Calculated properties

Task: estimate the DFT-r2SCAN result for rhombohedral Li4AuBr5 (space group R3m) (remark: without LO-TO splitting).
Answer: top zone-centre optical mode 368 cm^-1

Q: What does DFT-PBEsol give for tetragonal CuTi2As3 (space group P-4m2) (remark: without LO-TO splitting)?
A: The top zone-centre optical mode is 296 cm^-1.

Task: estimate the DFT-HSE06 result for trigonal ZrMn2O6 (space group P-31m) (remark: not the ground state; without LO-TO splitting).
Answer: top zone-centre optical mode 781 cm^-1

Q: What does PET-OMat-S (machine-learned potential) give for tetragonal NbAuAl2 (space group P4/mmm) (remark: without LO-TO splitting)?
A: The top zone-centre optical mode is 312 cm^-1.

Task: estimate the DFT-HSE06 result for monoclinic YScO4 (space group Cm) (under an applied pressure of 6 GPa) (remark: without LO-TO splitting).
Answer: top zone-centre optical mode 1031 cm^-1

Task: estimate the DFT-PBEsol result for trigonal LiScSSe (space group P3m1) (remark: without LO-TO splitting).
Answer: top zone-centre optical mode 401 cm^-1

Task: estimate the DFT-PBEsol result for orthorhombic Ba2MgS3 (space group Immm) (remark: without LO-TO splitting).
Answer: top zone-centre optical mode 255 cm^-1

Q: What does r2SCAN+D3(BJ) give for rhombohedral As4Se3 (space group R-3m) (remark: without LO-TO splitting)?
A: The top zone-centre optical mode is 277 cm^-1.

Q: What does DFT-PBEsol give for Ta4NiIr7 (space group C2/m) (+1% biaxial strain in the (001) plane) (remark: without LO-TO splitting)?
A: The top zone-centre optical mode is 202 cm^-1.

Task: estimate the BEEF-vdW result for Rb2AuI (space group P4/mmm) (remark: without LO-TO splitting).
Answer: top zone-centre optical mode 86 cm^-1

Q: What does DFT-r2SCAN give for spinel ZnGa2O4 (remark: without LO-TO splitting)?
A: The top zone-centre optical mode is 709 cm^-1.
As measured, it has a highest zone-centre phonon of 706 cm⁻¹ (powder, Raman).

Q: What does DFT-r2SCAN give for trigonal CsLiNiF6 (space group P312) (remark: without LO-TO splitting)?
A: The top zone-centre optical mode is 661 cm^-1.

Task: estimate the DFT-r2SCAN result for tetragonal Hf4FeNi (space group P4/mmm) (using the Ti4FeNi cell parameters) (remark: without LO-TO splitting).
Answer: top zone-centre optical mode 248 cm^-1

Task: estimate the DFT-PBEsol result for orthorhombic YRuCu (space group Imma) (+2% biaxial (001) strain at constant perpendicular cell length) (remark: without LO-TO splitting).
Answer: top zone-centre optical mode 240 cm^-1

Task: estimate the PET-MAD-S 1.6 (machine-learned potential) result for orthorhombic Ta2ZnAl (space group Amm2) (+3% biaxial (001) strain at constant perpendicular cell length) (remark: without LO-TO splitting).
Answer: top zone-centre optical mode 350 cm^-1

Q: What does DFT-r2SCAN give for monoclinic K2CrOCl5 (space group Cm) (remark: without LO-TO splitting)?
A: The top zone-centre optical mode is 965 cm^-1.

Q: What does SevenNet-0 (machine-learned potential) give for monoclinic Co2NiSi3P6 (space group C2) (-2.4% biaxial strain parallel to (010)) (remark: doubtful: it relaxed to a cell whose proportions differ from the given one's by over 8%; without LO-TO splitting)?
A: The top zone-centre optical mode is 459 cm^-1.

Task: estimate the DFT-r2SCAN result for monoclinic ordered InP0.4As0.6 (space group Cm) (under an applied pressure of 1.5 GPa) (remark: without LO-TO splitting).
Answer: top zone-centre optical mode 329 cm^-1

Q: What does PET-MAD-S 1.6 (machine-learned potential) give for orthorhombic ordered VGe0.5Si1.5 (space group Amm2) (remark: without LO-TO splitting)?
A: The top zone-centre optical mode is 384 cm^-1.

Task: estimate the r2SCAN+D3(BJ) result for rhombohedral Sn3TeSe8 (space group R-3m) (sheared by +1.5% between the [11-20] and [0001] axes) (remark: without LO-TO splitting).
Answer: top zone-centre optical mode 249 cm^-1

Task: estimate the DFT-r2SCAN result for α-PbO2-type MgH2 (initially orthorhombic Pca2_1) (remark: without LO-TO splitting).
Answer: top zone-centre optical mode 1507 cm^-1

Task: estimate the DFT-PBEsol result for Sn6SeTe5 (space group C2/m) (remark: without LO-TO splitting).
Answer: top zone-centre optical mode 126 cm^-1

Task: estimate the DFT-HSE06 result for NiAs-type BaO (space group P63/mmc) (+1.2% uniaxial strain along [1-100]) (remark: without LO-TO splitting).
Answer: top zone-centre optical mode 435 cm^-1
Experiment gives unstrained BaO (Fm-3m) a highest zone-centre phonon of 146 cm⁻¹ (infrared TO mode).

Task: estimate the PET-OMat-S (machine-learned potential) result for trigonal Te (space group P3_121) (-0.5% uniaxial deformation along [0001]) (remark: without LO-TO splitting).
Answer: top zone-centre optical mode 130 cm^-1
Experiment gives unstrained Te (hexagonal (trigonal) tellurium, P3121) a highest zone-centre phonon of 141.1 cm⁻¹ (Raman).